Calculated properties

cubic rubidium lead bromide [Pm-3m, #221] (at 2 gigapascals) was studied in DFT (PBE), where its theoretical smallest direct gap equals 1.426 eV. rhombohedral ordered In0.5Ga0.5N [R-3m, #166] was studied in HSE03, where its theoretical smallest direct gap equals 1.435 eV. In experiments on In0.5Ga0.5N (alloy, wurtzite, P63mc), the band gap is 1.75 eV (film, 295 K, optical absorption). AlGaMgO4 [R3m] was studied in DFT (PBE), where its theoretical smallest direct gap equals 2.773 eV. Within GW (G0W0@PBE), trigonal CdBeSSe [P3m1, #156] is found to have a theoretical smallest direct gap of 1.951 eV. A 2D sheet of Tl2S (thallium(I) sulfide) was studied in HSE06@PBE, where its theoretical smallest direct gap equals 2.114 eV. tetragonal Ba2ZrPbO6 [P4/mmm, #123] was studied in HSE06@PBE, where its theoretical smallest direct gap equals 3.586 eV. RbLuAsI [R3m] (at 4 GPa) was studied in PBE+D3(BJ), where its theoretical smallest direct gap equals 1.824 eV. Within HSE06@PBE, AlGa3O6 [R3] (-1.6% biaxial strain in the (10-10) plane) is found to have a theoretical smallest direct gap of 5.361 eV. In experiments on Al0.5Ga1.5O3 (alloy, monoclinic beta, C2/m), the band gap is 5.15 eV (film, XPS energy loss onset). Within mBJ, rhombohedral ordered ScIn0.5Ga0.5O3 [R3, #146] is found to have a theoretical smallest direct gap of 5.837 eV. γ-Si3N4 [Fd-3m] was studied in HSE06@PBE, where its theoretical smallest direct gap equals 4.764 eV. Experiment gives it a band gap of 4.8 eV (cubic spinel, powder, soft X-ray absorption and emission spectroscopy). Within DFT (PBE), tetragonal lead titanate [P4mm, #99] ((001) in-plane biaxial strain of -0.8%) (remark: doubtful: it relaxed to a cell whose proportions differ from the given one's by over 8%) is found to have a theoretical smallest direct gap of 2.808 eV. orthorhombic Pb2AsTaO6 [Amm2, #38] was studied in r2SCAN meta-GGA, where its theoretical smallest direct gap equals 1.733 eV. Within HSE06 hybrid DFT, WMoSe2Te2 [P-6m2] (-2.25% biaxial strain in the (0001) plane, other dimensions held) is found to have a theoretical smallest direct gap of 1.211 eV. Within DFT (PBEsol), monoclinic GeZrO4 [P21/m, #11] (+2% [010] uniaxial strain, lateral dimensions fixed) is found to have a theoretical smallest direct gap of 3.871 eV. Within HSE06 hybrid DFT, hexagonal Ca6MnN5 [P63/mcm, #193] (ferromagnetic (0001) planes stacked antiferromagnetically) is found to have a theoretical smallest direct gap of 2.426 eV and a largest spin moment on one atom of 2.075 μB. rhombohedral Zr3Si3N8 [R3, #146] was studied in DFT (PBEsol), where its theoretical smallest direct gap equals 2.418 eV. zinc-blende cadmium telluride [F-43m, #216] ((001) in-plane biaxial strain of +1.5%) was studied in HSE06@PBE, where its theoretical smallest direct gap equals 1.245 eV. When unstrained CdTe (sphalerite, F-43m) is measured, the band gap is 1.5 eV (at Γ). Within r2SCAN meta-GGA, a sheet of InGa5Te6 (-1.2% biaxial strain in its plane) is found to have a theoretical smallest direct gap of 1.730 eV. zinc-blende Si0.5Ge0.5 [F-43m, #216] (-2% strain applied along the [111] axis) was studied in HSE06 hybrid DFT, where its theoretical smallest direct gap equals 2.476 eV. Within DFT-LDA, trigonal ordered Ga0.5Al0.5N [P3m1, #156] (-2.25% strain applied along the [0001] axis) is found to have a theoretical smallest direct gap of 2.901 eV. cubic titanium dioxide [Fm-3m, #225] was studied in r2SCAN meta-GGA, where its theoretical smallest direct gap equals 2.333 eV. Measurements on TiO2 (anatase, I41/amd) find a smallest direct gap of 3.98 eV (experiment quoted from earlier work). 2H-gallium(II) sulfide ((0001) in-plane biaxial strain of -1.5%) was studied in GW (G0W0@PBE), where its theoretical smallest direct gap equals 3.159 eV. When unstrained GaS (P63/mmc) is measured, the smallest direct gap is 2.79 eV (powder, diffuse reflectance). cubic OsPb [P213, #198] was studied in HSE06 hybrid DFT (remark: doubtful: the step to a band edge, which was taken from another method's bands, may not hold here), where its theoretical smallest direct gap equals 0.458 eV. rhombohedral InPO3 [R3m, #160] was studied in HSE06@PBE, where its theoretical smallest direct gap equals 2.162 eV.